| compound | symmetry | system | expt. | method | remark | result |
|---|---|---|---|---|---|---|
| As₆GaIn₅ | P-4m2, No. 115 | at 1 gigapascals | - | MACE-MPA-0 (machine-learned potential) | - | average volume per atom 28.2 Å^3/atom |
| Cd3HgZn2Te6 | P3m1 | - | - | PET-MAD-S 1.6 (machine-learned potential) | - | bulk elastic modulus 40 GPa |
| Ta2O5 | Pmm2 | +2.25% shear strain between [001] and [100] | unstrained Ta2O5 (phase not stated): band gap 3.9 eV | revPBE | - | calculated electronic band gap 2.15 eV |
| ordered GeS₀.₅Se₀.₅ | P2₁/m, No. 11 | under uniaxial strain of +1.5% in the [010] direction, other dimensions fixed | unstrained GeS0.5Se0.5 (alloy, Pnma): smallest direct gap 1.38 eV (polarised absorption and photoreflectance) | rev-vdW-DF2 | - | calculated Eg^dir 1.046 eV |
| W2MoO9 | P-3m1 | -1.5% uniaxial strain along [0001] | - | HSE06@PBE | - | calculated electronic band gap 1.93 eV |
| ordered In₀.₅Ga₀.₅N | P3m1, No. 156 | biaxially strained by +1.5% in the (11-20) plane | - | PBEsol | - | strain along the (11-20) plane normal -1.121 % |
| CsYCdSe3 | Cmcm | +2% biaxial strain in the (010) plane, other dimensions held | - | AM05 | - | strain energy per atom 5.859 meV/atom; average in-plane normal stress (+ tensile, − compressive) 1.412 GPa |
| tetragonal perovskite O₃PbTi | - | - | - | PBE | doubtful: it relaxed to a cell whose proportions differ from the given one's by over 8% | min. optical phonon freq. at Γ (imag. as negative) 96.84 cm⁻¹ |
| AlB5N6 | R3 | at 6 GPa | - | CHGNet 0.3.0 (machine-learned potential) | - | average volume per atom 6.5 Å^3/atom |
| simple cubic Sb | - | at 6 gigapascals | - | LDA | doubtful | density of states within about 0.2 eV of the Fermi energy 0.426 states/eV per atom |
| AsGaInP | P-4m2, No. 115 | biaxially strained by -3.6% in the (110) plane | - | PBE | - | lattice parameter a 4.125 Å; unit cell dimension c 11.32 Å; ρ 5.019 g/cc; average nearest-neighbor distance 2.472 Å; shortest Ga–neighbor distance in the first coordination shell 2.417 Å; distance from gallium to the furthest atom in its first coordination sphere 2.463 Å |
| MoSTe | - | atomically thin sheet, uniaxial strain of +2% parallel to the shortest primitive vector, no Poisson relaxation | - | LDA (VWN) | - | calculated Eg^dir 1.307 eV |
| AsMn | F-43m, No. 216 | - | - | MS2 | doubtful: it includes the strain energy of another functional's geometry | relative total energy (Pnma phase taken as zero) 458.7 meV/atom |
| CuInSe2 | P-4m2 | at 1.5 GPa | - | PBEsol | - | relative volume change -2.213 % |
| BrS₃ | - | atomically thin sheet | - | PBEsol | - | valence band maximum below the vacuum level 5.27 eV |
| Au₂P₂Pb | Cmcm, No. 63 | biaxially strained by +0.75% in the (001) plane | Au2P2Pb (Cmcm): a = 3.236, b = 11.371, c = 11.218 Å (X-ray diffraction, on the paper's own axes) | PBEsol | - | lattice parameter a 3.255 Å; cell length b 11.48 Å; unit cell dimension c 11.16 Å; ρ 10.57 g/cc; average nearest-neighbor distance 2.397 Å; shortest Pb–neighbor distance in the first coordination shell 2.900 Å |